First-principles data

Co4ZrC4 (P4_2/nmc, No. 137) / GGA-PBE / volume per atom: 8.9 Å³/atom
edgarbaileyite (Hg6Si2O7), +1.6% uniaxial deformation along [100], cell otherwise fixed / PBE+D3(BJ) / average distance from each atom to its closest neighbor: 1.875 angstrom / smallest first-neighbour distance of silicon: 1.644 angstrom / first-shell Si bond distance (max.): 1.664 angstrom
Co2Ni3Si10 (Immm, No. 71), under biaxial strain of +1% in the (001) plane / r²SCAN / mean density of states in a window of roughly ±0.4 eV centred on EF: 0.155 states/eV per atom
wurtzite AlN (P63mc) / GLLB-SC / hole effective mass (harmonic mean over directions): 0.758 mₑ
ScY2AlN4 (P4mm) / MACE-MPA-0 (machine-learned potential) / volume per atom: 12.8 Å³/atom
Li4SrSe2Br2 (P4/mmm, No. 123) / r²SCAN / formation energy: -1.69 eV/atom
In2AlSb3 (P3m1), +1% uniaxial strain along [11-20] / LDA / lattice parameter along the a axis: 4.468 angstrom / c-axis length: 10.89 angstrom / mass density: 5.448 g cm⁻³ / average distance from each atom to its closest neighbor: 2.706 angstrom / smallest first-neighbour distance of indium: 2.758 angstrom / first-shell In bond distance (max.): 2.787 angstrom
Ga2AlAs3 (P3m1, No. 156) / GW (G0W0 from PBE) / calculated VBM–CBM gap: 1.76 eV
ordered CdS0.5Se0.5 (P-4m2, No. 115), under biaxial strain of +1.5% in the (001) plane / PET-OMat-S (machine-learned potential) / volume per atom: 28.2 Å³/atom
HfNbTi2O8 (Pmmm), +2% biaxial strain in the (100) plane, other dimensions held / MACE-MPA-0 (machine-learned potential) / total energy per atom referenced to zero strain: 11.08 meV atom⁻¹ / mean in-plane stress σ∥ (positive = tensile): 7.237 GPa
RuW2NbO8 (Cmmm) / GGA-PBE / volume per atom: 11.3 Å³/atom
MgPb2TeO6 (I4/mmm, No. 139) / HSE06@PBE / calculated VBM–CBM gap: 3.64 eV
Pt (Fm-3m) / GGA-PBE / mean density of states in a window of roughly ±0.2 eV centred on EF: 1.895 states/eV per atom / mean carrier speed at the Fermi energy: 4.076 10⁵ m/s
VFe2Al (Fm-3m) / revPBE / volume per atom: 11.9 Å³/atom
K3Cu2NiF9 (P4/mmm, No. 123) / r²SCAN / largest local spin magnetic moment μ_spin: 1.770 μB
TiSnSSe3, 2D form, uniaxial strain εxx = +1%, x ∥ shortest lattice vector / LDA / WF: 5.88 eV
ZrVSi2 (Pmc2_1, No. 26), same cell size and shape as ZrTiSi2 / GGA-PBEsol / average distance from each atom to its closest neighbor: 2.523 angstrom / average V-site bond length (7 nearest neighbors): 2.687 angstrom
hcp Sc (P63/mmc) / r²SCAN (remark: doubtful) / mean density of states in a window of roughly ±0.2 eV centred on EF: 1.922 states/eV per atom / mean carrier speed at the Fermi energy: 2.359 10⁵ m/s
ordered Sn0.5Ge0.5Se0.5Te0.25S0.25 (Pm, No. 6) / optB88-vdW (remark: doubtful: it includes the strain energy of another functional's geometry) / formation energy: -0.37 eV/atom
GeO2 (Fm-3m, No. 225) / LDA / energy relative to the rutile phase: 665.9 meV atom⁻¹
Sr3LaTaAl3O12 (Amm2, No. 38), [100] axis strained uniaxially by -0.8% / GGA-PBEsol / mean density of states in a window of roughly ±0.4 eV centred on EF: 0.252 states/eV per atom / total energy per atom referenced to zero strain: 0.641 meV atom⁻¹ / σ (uniaxial, tension positive): -2.170 GPa
ordered Mg0.5Zn0.5Se0.5Te0.5 (R3m, No. 160) / PET-OMAD-S (machine-learned potential) / min. optical phonon freq. at Γ (imag. as negative): 36.47 cm^-1
PtSi (Pm-3m, No. 221) / GGA-PBE / mass density: 12.71 g cm⁻³ / average distance from each atom to its closest neighbor: 2.665 angstrom / lattice parameter along the a axis: 3.078 angstrom / minimum distance from Pt to any other atom: 2.665 angstrom; vs observed: PtSi (MnP type, Pnma): density = 12.394 g/cm³ (X-ray density)
Ga4PAs3 (Amm2) / HSE06@PBE / calculated minimum direct band gap: 1.196 eV; vs observed: Ga4PAs3 (alloy, F-43m): band gap = 1.72 eV (film, photoluminescence)
ordered Hf0.5Ti0.5SeTe, 2D form / GGA-PBE / lattice parameter along the a axis: 3.763 angstrom / unit cell dimension b: 6.521 angstrom / average distance from each atom to its closest neighbor: 2.669 angstrom / thickness excluding van der Waals radii: 3.354 angstrom / smallest first-neighbour distance of hafnium: 2.630 angstrom / first-shell Hf bond distance (max.): 2.904 angstrom
B3N2As (P3m1, No. 156) / PET-OMat-S (machine-learned potential) / volume per atom: 8.3 Å³/atom
KMoS2 (P-1), +2% uniaxial strain along [100] / GGA-PBEsol / CBM effective mass: 0.59 mₑ
CoNi3V8 (Pm-3m, No. 221) / SevenNet-l3i5 (machine-learned potential) / volume per atom: 14.1 Å³/atom
FeBi2Se4, 2D form / GGA-PBE / net magnetization: 0.06 Bohr magnetons per atom
Mn2PtPd (Pmmm, No. 47) / GGA-PBEsol (remark: not the ground state) / net magnetization: 2.18 Bohr magnetons per atom
BaTiO3 (Pm-3m, No. 221), same cell size and shape as BaPbO3 / GGA-PBEsol / average distance from each atom to its closest neighbor: 2.324 angstrom / average Ti-site bond length (6 nearest neighbors): 2.146 angstrom
HfMoS4 (P-6m2, No. 187) / PBE+D3(BJ) / second-order elastic constant C44: 9.38 GPa